* B2 cesium iodide: HSE06@PBE computed bandgap energy 4.57 eV; vs expt.: band gap 6.2 eV
* indium monotelluride-II: r²SCAN cell volume per atom 30.2 Å^3/atom; vs expt.: volume 29.22 Å³/atom (diffraction)
* Cl2Li5N (R-3m, rhombohedral), uniaxial [1-100] strain of -1.5%: PBEsol static dielectric constant κ 9.9
* CaF2 (calcium fluoride) (Fm-3m, cubic): PBE wavenumber of the lowest-lying optical phonon at the Brillouin zone centre (negative if imaginary) 228.3 1/cm, relative permittivity εr (electronic contribution, averaged over directions) 2.264, zero-frequency electronic refractive index (directional average) 1.505, optical anisotropy Δn (ne − no) 0.000; vs expt.: electronic permittivity 2.04, refractive index 1.434 (average index); CaF2 (Fm-3m): size of the birefringence 0.0025 (evaporated film, from columnar microstructure, optic axis normal to film)
* TaSe2 (tantalum diselenide) (P63/mmc, hexagonal), at p = 4 GPa: PBE+D3(BJ) cell volume per atom 20.1 Å^3/atom; vs expt.: TaSe2 (P63/mmc) at ambient pressure: volume 21.58 Å³/atom (diffraction)
* Al2CoIr (P4/mmm, tetragonal): PBEsol density ρ 10.26 g/cm^3, average nearest-neighbor distance ⟨dNN⟩ 2.498 Å, lattice parameter a 2.922 Å, lattice parameter c 5.787 Å, mean bond length between the Ir site and its 8 nearest neighbours 2.575 Å
* ordered Ge0.25Si0.75O2 (C2, monoclinic), under biaxial strain of -1.6% in the (001) plane: rigid-ion Morse (force field) cell volume per atom 13.9 Å^3/atom
* BiGeMgP (R3m, rhombohedral), uniaxial [1-100] strain of -1.6%: PBE (remark: doubtful: the k-mesh, or the interpolation on it, may be too coarse) uniaxial normal stress (compression negative) -1.344 GPa
* HfO4V (Pmc21, orthorhombic), uniaxial [001] strain of +1%: PBE magnetic moment 0.17 μ_B/atom
* Cd2Cl3P3Ti2 (C2/m, monoclinic): PBE+D3(BJ) (remark: doubtful) relative permittivity εr (electronic contribution, averaged over directions) 14.14, zero-frequency electronic refractive index (directional average) 3.760
* ordered Si0.5Ge0.5 (Pmna, orthorhombic), under biaxial strain of -1% in the (001) plane: GFN1-xTB (tight binding) cell volume per atom 22.8 Å^3/atom
* CdF2 (cadmium fluoride) (P6222, hexagonal): GLLB-SC me* 0.74 m_0; vs expt.: CdF2 (Fm-3m): electron mass 0.4 m_e
* rhombohedral germanium telluride, +1.6% biaxial (11-20) strain at constant perpendicular cell length: LDA hole eff. mass (directional harmonic avg.) 0.164 m_0, energy difference ΔE with respect to the unstrained lattice 4.402 meV atom⁻¹, avg. in-plane stress (+ = tension) 1.618 GPa; vs expt.: GeTe (R3m): hole mass 0.3 m_e (2e+20 carriers per cm³, density-of-states)
* ordered CdSe0.5S0.25Te0.25 (Pmm2, orthorhombic): PET-OMAD-S (machine-learned potential) cell volume per atom 28.6 Å^3/atom
* ordered InTe0.5Se0.25S0.25 (Cm, monoclinic): PBE+D3(BJ) me* 0.08 m_0
* C5Mo6 (C2/m, monoclinic): LDA density ρ 8.795 g/cm^3, average nearest-neighbor distance ⟨dNN⟩ 2.070 Å, lattice parameter a 5.284 Å, b-axis lattice constant 9.180 Å, lattice parameter c 5.256 Å, β angle of the conventional unit cell 109.7 °
* Br6PbZr (P312, trigonal): rev-vdW-DF2 K0 11 GPa
* TaMo3S8 (P-6m2), -1.5% biaxial strain in the (0001) plane: PBE+D3(BJ) cell volume per atom 17.2 Å^3/atom
* Mn2CuAl (Pmmm), +2.25% shear strain between [010] and [100]: LDA mean density of states in a window of roughly ±0.2 eV centred on EF 0.941 states/eV per atom, Fermi velocity averaged over the Fermi surface 2.594 10⁵ m/s, spin polarisation near the Fermi level 15.16 %, largest on-site spin moment 2.206 μB, energy difference ΔE with respect to the unstrained lattice 2.695 meV atom⁻¹, σ_shear 3.279 GPa
* Hf3Zr (Pmm2), -2.4% biaxial strain in the (010) plane: PBEsol mean density of states in a window of roughly ±0.2 eV centred on EF 0.866 states/eV per atom, Fermi velocity averaged over the Fermi surface 3.011 10⁵ m/s, energy difference ΔE with respect to the unstrained lattice 16.08 meV atom⁻¹, avg. in-plane stress (+ = tension) -4.939 GPa
* CoGe2Ni2PtSi2 (Pm, monoclinic), under biaxial strain of -0.5% in the (010) plane: PBEsol maximum first-shell Ni–neighbour separation r_max 2.806 Å, out-of-plane strain ε⊥ for the (010) orientation 0.740 %
* MoGaAs (I4mm), +1.6% biaxial strain in the (110) plane: r²SCAN mean density of states in a window of roughly ±0.2 eV centred on EF 0.178 states/eV per atom, Fermi velocity averaged over the Fermi surface 3.704 10⁵ m/s
* AlGa5P6 (C222, orthorhombic), under biaxial strain of -2.4% in the (001) plane: GFN1-xTB (tight binding) energy difference ΔE with respect to the unstrained lattice 9.018 meV atom⁻¹, avg. in-plane stress (+ = tension) -2.790 GPa
* PbSn2C3 (P3m1): PBE second-order elastic constant C33 238.8 GPa, second-order elastic constant C44 67.37 GPa, Poisson's ratio νH in the Hill approximation 0.201, polycrystalline P-wave velocity 5.226 km/s, shear sound speed (polycrystalline) 3.196 km/s, Debye temperature (elastic) 403.5 K